Within DFT-PBE, a neutral vacancy on the I sublattice (V(I)) in Ba₂SbI (P3m1) (36-atom simulation cell) is found to have a calculated largest energy gap near the Fermi level of 1.200 eV and a calculated E_LUMO − E_HOMO of 0.000 eV. A (0001) film of silicon nitride (roughly 7 Å in thickness, outermost N sites occupied by As) was studied in PBE+D3(BJ), where its ionization energy equals 5.3 eV. Within DFT-PBEsol, a neutral vacancy on the O sublattice (V(O)) (next to 2 Si and 1 Ti) in TiGeSi₂O₈ (Immm) (36-atom supercell, elemental reference states) is found to have a defect formation energy of 5.9 eV. Ge2N2O (Cmc21) was studied in DFT-r2SCAN, where its average volume per atom equals 14 Å^3/atom. When Ge2N2O (Cmc21) is measured, the volume is 13.68 Å³/atom (diffraction). InGaAsSb (R3m) was studied in DFT-PBE, where its DOS near EF (about ±0.2 eV) equals 0.117 states/eV per atom. Within MACE-MPA-0 (machine-learned potential), BiSbSeTe2 (Cm) is found to have a formation energy per atom of -0.3 eV per atom. TaNbW₂S₈ (Pmm2) was studied in PBE+D3(BJ), where its calculated band gap Eg equals 0.0 eV. Within optB88-vdW, W₂MoSi₆ (C222) (remark: doubtful: it includes the strain energy of another functional's geometry) is found to have a formation energy per atom of -0.2 eV per atom. Within r2SCAN+D3(BJ), W2TiSnS8 (C2/m) is found to have a formation energy per atom of -0.8 eV per atom. Within DFT (LDA), a sheet of arsenic triselenide is found to have an ionization energy of 5.3 eV. a V₂TaMoC₄(010) slab (C2/m) (7.5 Å thick) was studied in DFT-r2SCAN, where its calculated band gap Eg equals 0.0 eV. A neutral interstitial O atom (Oᵢ) in CuAu-ordered copper indium diselenide (32-atom supercell, elemental reference states) was studied in MACE-MPA-0 (machine-learned potential), where its defect formation energy equals -0.3 eV. Within DFT-PBEsol, ZnCdV₂O₇ (C2) is found to have a bulk modulus of 102 GPa. Within DFT-PBE, a CaF2-type cobalt disilicide(110) slab (9.4 Å thick) (remark: doubtful: it includes the strain energy of another functional's geometry) is found to have a surface energy γ of 1.7 J m⁻². Ga₅P₂As₃ (Imm2) was studied in PET-OMAD-S+D3(BJ) (machine-learned potential), where its formation energy per atom equals -0.3 eV per atom. A sheet of ZnGeSb₂ (P-4m2) (layer count 1) was studied in PET-OMAD-S (machine-learned potential) (remark: doubtful: it includes the strain energy of another functional's geometry), where its formation energy per atom equals 0.3 eV per atom.